First-principles data

Task: estimate the PET-OMAD-S (machine-learned potential) result for InGa3P3Sb (space group P3m1) (on the lattice of InGa3As3Sb).
Answer: shear modulus (Hill average) 31.86 GPa, Young's modulus (Hill average) 76.76 GPa, elastic constant C11 86.64 GPa, elastic constant C12 27.00 GPa, elastic constant C13 13.57 GPa and elastic constant C33 108.8 GPa

Q: What does DFT (r2SCAN) give for Mg₄CoSTe₄ (space group #82) (remark: doubtful)?
A: The hole mass (harmonic mean over directions) is 0.565 m_e.

Q: What does DFT-PBEsol give for Pb₂HgTe₂Cl₂ (space group #12) (remark: doubtful)?
A: The hole mass (harmonic mean over directions) is 0.846 m_e.

Task: estimate the DFT (r2SCAN) result for HgIn₄P₄Te (space group #160).
Answer: volume 27.4 Å³ per atom

Q: What does evGW0@r2SCAN give for AgHgSI (space group #51)?
A: The calculated smallest direct gap is 2.544 eV.

Task: estimate the TPSS result for Mg₂GeO₄ (magnesium orthogermanate) (space group #227).
Answer: volume 10.2 Å³ per atom
As measured, Mg2GeO4 (Fd-3m) has a volume of 10.01 Å³/atom (diffraction).

Q: What does PET-OMat-S+D3(BJ) (machine-learned potential) give for Ba₃As₂Sb (space group #189)?
A: The elastic constant C44 is 17.04 GPa, the Poisson's ratio (Hill average) is 0.327, the longitudinal speed of sound in a polycrystal is 3.058 km/s, the transverse speed of sound in a polycrystal is 1.552 km/s and the elastic Debye temperature is 154.1 K.

Q: What does mBJ give for Bi2SO5 (space group P1)?
A: The hole mass (harmonic mean over directions) is 1.114 m_e.

Task: estimate the PET-OMat-S (machine-learned potential) result for Ba₂Rh₂Zn (space group #166) (remark: without LO-TO splitting).
Answer: highest zone-center phonon 200 cm⁻¹

Task: estimate the DFT (r2SCAN) result for Sc₆Ru₄FeCo (space group #123) (+2% [100] uniaxial strain).
Answer: density of states within about 0.4 eV of the Fermi level 0.693 states/eV per atom, spin polarisation near the Fermi level -30.82 % and largest spin moment on one atom 2.708 μB

Q: What does MACE-MPA-0 (machine-learned potential) give for SrTi₃O₇ (space group #11) (+2% [100] uniaxial strain)?
A: The volume is 12.8 Å³ per atom.

Task: estimate the DFT (LDA) result for WSe2 (space group P-6m2) (at 2 GPa) (remark: doubtful).
Answer: hole mass (harmonic mean over directions) 1.120 m_e
When WSe2 (monolayer, P63/mmc) is measured, the hole mass is 0.45 m_e (monolayer, temperature dependence of Shubnikov-de Haas oscillation amplitude).

Q: What does DFT-PBEsol give for Au₆In₂Ag (space group #12)?
A: The lowest optical phonon at the zone centre (negative if imaginary) is -27.12 cm⁻¹.

Task: estimate the DFT-PBEsol result for stannite copper cadmium germanium selenide (biaxial ε∥ = -1.5%, (100) plane).
Answer: volume 22.5 Å³ per atom

Task: estimate the DFT (r2SCAN) result for SnGe3Se3Te (space group Pm) (+1.2% biaxial strain in the (001) plane).
Answer: hole mass (harmonic mean over directions) 0.447 m_e

Q: What does DFT (r2SCAN) give for Y2Cu4As5 (space group I4/mmm) (+1.6% uniaxial strain along [110], other dimensions held)?
A: The density of states within about 0.4 eV of the Fermi level is 0.302 states/eV per atom, the energy relative to the unstrained cell is 2.281 meV/atom and the uniaxial stress, positive in tension is 2.348 GPa.